First-principles data

In2PtSc (C2/m, monoclinic) | WC | density of states within about 0.4 eV of the Fermi level 0.545 states/eV per atom
Zr5C2N3 (I4/mmm), neutral N vacancy (site 1 of 2), 50-atom cell, from the pure elements | BEEF-vdW (remark: doubtful: it includes the strain energy of another functional's geometry) | formation energy 3.09 eV
Ag4Zn2Al (Cmmm), In substituting for Al, 1 in 4 | DFT (PBEsol) (remark: doubtful) | density of states within about 0.4 eV of the Fermi level 0.277 states/eV per atom
Al3CuNi2 (P4/mmm, tetragonal) | mTASK | density of states within about 0.2 eV of the Fermi level 0.290 states/eV per atom
AgInTe2 (I-42d), Be substituting for In, 1 in 8 | DFT (PBEsol) (remark: doubtful) | substitution energy 0.48 eV
Ta3In (P4/mmm) | DFT (PBEsol) | elastic constant C33 219.8 GPa | elastic constant C44 102.6 GPa | Poisson's ratio (Hill average) 0.293 | longitudinal speed of sound in a polycrystal 4.328 km/s | transverse speed of sound in a polycrystal 2.343 km/s | elastic Debye temperature 295.1 K
InMgLi2 (110) (Fm-3m, cubic), 7.0 Å thick layer | DFT (r2SCAN) | surface energy 0.74 J/m2
RhNiCuZn (F-43m), (110) surface, 4.1 Å film | DFT (r2SCAN) | density of states within about 0.2 eV of the Fermi level 0.791 states/eV per atom | spin polarisation near the Fermi level -52.50 % | largest spin moment on one atom 0.723 μB
α-V2O5, As(V) defect, 12.5% As doping | hybrid DFT (HSE06) (remark: doubtful: it relaxed to a cell whose proportions differ from the given one's by over 8%) | calculated widest gap near the Fermi level 2.896 eV | calculated gap between filled and empty levels 2.896 eV [measured: undoped V2O5 (Pmmn): optical gap 2.31 eV (powder, diffuse reflectance)]
Mo2CoNi (I4/mmm), neutral Co-on-Mo antisite, 32-atom cell | DFT (r2SCAN) | mean outward shift of the defect site's first shell of neighbours -0.035 Å | largest shift of a host atom 0.039 Å
PbSn3F12 (P4/mmm, tetragonal) | vdW-DF (remark: doubtful: it includes the strain energy of another functional's geometry) | energy of mixing from SnF3 and PbF3 in the Fm-3m structure -16.02 meV/atom
CrMgRb2H6 (P-3m1, trigonal) | SevenNet-l3i5 (machine-learned potential) | formation energy -0.19 eV/atom
BiZnBaSb (100) (I4/mmm, tetragonal), 4.5 Å thick layer | DFT (r2SCAN) | surface energy 0.45 J/m2
NpAsTe (P4/nmm), (100) surface, 8.1 Å film | optB86b-vdW+SOC | calculated band gap 0.00 eV
CoMnBaP2 (100) (I-4m2, tetragonal), 3.8 Å thick layer | DFT (r2SCAN) | surface energy 0.96 J/m2
SnAl3Ga2Ba5 (P-6m2, hexagonal), Tl(Ga) defect, on 1 of 6 sublattice sites | DFT (r2SCAN) | lattice constant a 6.020 Å | lattice constant c 11.21 Å | mean distance from the doped site to its 3 nearest neighbours 2.874 Å | change in volume per atom 1.099 %